DFT results

(001)-oriented MnTe₂ surface (Fd3̄m), 5.5 Å film by GGA-PBE → surface energy γ 0.32 J/m^2
TaMoS₂Se₂ (P3m1), neutral S on the Ta site (S_Ta), 24-atom cell, from the pure elements by WC (remark: doubtful: it includes the strain energy of another functional's geometry) → formation energy 4.42 eV
ordered AlAs₀.₂₅P₀.₇₅ (P4̄3m) by PET-OMAD-S+D3(BJ) (machine-learned potential) → longitudinal sound velocity v_l (polycrystalline) 6.987 km s⁻¹, polycrystalline transverse sound velocity 3.784 km s⁻¹, θ_D from elastic constants 459.4 K
ReHgO₃ (Pm3̄m) by GGA-PBE → near-Fermi-level density of states (DOS, window half-width ≈ 0.4 eV) 0.553 states/eV per atom, Hill-averaged shear modulus G_H 69.36 GPa, isotropic Young's modulus in the Voigt–Reuss–Hill (VRH) scheme 187.8 GPa, C11 323.8 GPa, C12 158.6 GPa, C44 61.69 GPa
(110)-oriented zinc-blende Si₀.₅Ge₀.₅ surface, 4.0 Å film, hydrogen-capped by HSE06@PBE → electron affinity 2.46 eV
ZnBe₂F₆ (C222) by r²SCAN → mean nearest-neighbour (NN) distance of zinc for a coordination number of 4 1.899 Å
(010)-oriented NiFeB₂ surface (P2₁/m), 9.1 Å film by vdW-DF-cx (remark: doubtful: it includes the strain energy of another functional's geometry) → surface energy γ 3.43 J/m^2
AlGa₃In₂As₆ (Pm), Ge dopant on a Ga site (Ge_Ga) (site 1 of 3), 1 in 6 by GGA-PBEsol → unit-cell parameter a 7.165 Å, unit-cell parameter b 4.141 Å, length of lattice vector c 10.06 Å, average nearest-neighbor distance at the 4-coordinate dopant site 2.499 Å, volumetric strain based on volume per atom 1.189 %
Pd₆SiGe₂ (P3) by GGA-PBE → E_form -0.57 eV atom⁻¹
SiSn (Imm2), (100) surface, 8.4 Å film, hydrogen-capped by HSE → calculated direct gap E_g,dir 1.738 eV
Al₂InAs₂Sb (Imm2) by r²SCAN → calculated largest spacing between adjacent energy levels near the Fermi level 0.889 eV, calculated energy separation between the highest filled and lowest empty states 0.889 eV
(010)-oriented ordered In₀.₅Ga₀.₅P₀.₂₅As₀.₇₅ surface (Cm), 10.3 Å film by PW91 → calculated band gap E_g 0.90 eV
RhRu₃ (P6̄m2), neutral Ru on the Rh site (Ru_Rh), 36-atom cell by r²SCAN → near-Fermi-level density of states (DOS, window half-width ≈ 0.4 eV) 0.841 states/eV per atom
GeBi2Sb2Te7 (P3m1), Ti substituting for Sb (site 2 of 2), 1 in 6 by rev-vdW-DF2 → substitutional energy -0.77 eV
(112̄0)-oriented ordered ZnS₀.₅Se₀.₅ surface (R3m), 7.8 Å film by GGA-PBEsol → average distance from each atom to its closest neighbor 2.303 Å, vertical distance between the film's topmost and bottommost nuclei 6.435 Å, shortest interatomic distance 2.253 Å
Fe₂AsCl (P4mm), free-standing 2D crystal, 2 layers by rev-vdW-DF2 → net magnetization 1.16 μ_B/atom
(010)-oriented Nb₆AsP₅ surface (Imm2), 5.0 Å film by GGA-PBEsol → calculated band gap E_g 0.00 eV
VGe2 (P6222), (0001) surface, 10.9 Å film by r²SCAN (remark: doubtful: it includes the strain energy of another functional's geometry) → surface energy γ 1.41 J/m^2
(101̄0)-oriented wurtzite GaN surface (P6₃mc), 11.0 Å film by GGA-PBE → electron affinity 3.98 eV [measured: electron affinity = 4.06 eV ((10-10) face, scanning tunnelling spectroscopy in vacuum)]
AlBaBO₃F₂ (P6̄2c) by PBE0 → calculated largest spacing between adjacent energy levels near the Fermi level 9.081 eV, calculated energy separation between the highest filled and lowest empty states 9.081 eV [measured: optical gap = 7.52 eV (UV absorption edge)]
ordered SnGe₀.₅Si₁.₅N₄ (Pm), neutral Si vacancy (V_Si) (site 2 of 3), 28-atom cell, from the pure elements by SevenNet-l3i5 (machine-learned potential) → formation energy 10.65 eV
(112̄0)-oriented NiCoVSi₃ surface (R3m), 7.6 Å film by GGA-PBEsol → average distance from each atom to its closest neighbor 2.274 Å, vertical distance between the film's topmost and bottommost nuclei 5.724 Å, shortest interatomic distance 2.231 Å
ScSb, (001) surface slab, about 12 Å thick by GGA-PBE → near-Fermi-level density of states (DOS, window half-width ≈ 0.2 eV) 0.181 states/eV per atom
(010)-oriented Nb₂TiCN₂ surface (Imm2), 8.7 Å film by GGA-PBEsol → WF 3.12 eV
(010)-oriented GaIn₂AsSb₂ surface (Imm2), 6.7 Å film by GGA-PBE → WF 4.59 eV
BaSi2 (P6/mmm), Ga substituting for Si, 1 in 24 by GGA-PBEsol (remark: doubtful: the cells may differ in a second way, such as a distortion that only some of them made, so their differences needn't come from the stated change) → unit-cell parameter a 4.106 Å, length of lattice vector c 5.038 Å, volumetric strain based on volume per atom 0.801 %
costibite (CoSbS), (100) surface, 8.9 Å film by PET-OMat-S (machine-learned potential) → surface energy γ 0.95 J/m^2
NiZnAl4 (I422), (100) surface, 6.0 Å film by r²SCAN → WF 4.43 eV
Si₃C₂ (R3̄m), neutral C vacancy (V_C) (site 2 of 2), 40-atom cell by GFN1-xTB (tight binding) → near-Fermi-level density of states (DOS, window half-width ≈ 0.4 eV) 0.238 states/eV per atom
MnCoB4 (Pmm2), Ru substituting for Co, 1 in 4 by GGA-PBE → near-Fermi-level density of states (DOS, window half-width ≈ 0.4 eV) 0.306 states/eV per atom
TaZrC₂ (P4/mmm), neutral Zr on the Ta site (Zr_Ta), 32-atom cell by GGA-PBE → near-Fermi-level density of states (DOS, window half-width ≈ 0.4 eV) 0.252 states/eV per atom
(101̄0)-oriented ZrHf₂CN₂ surface (P3̄m1), 5.6 Å film by r²SCAN → near-Fermi-level density of states (DOS, window half-width ≈ 0.2 eV) 0.428 states/eV per atom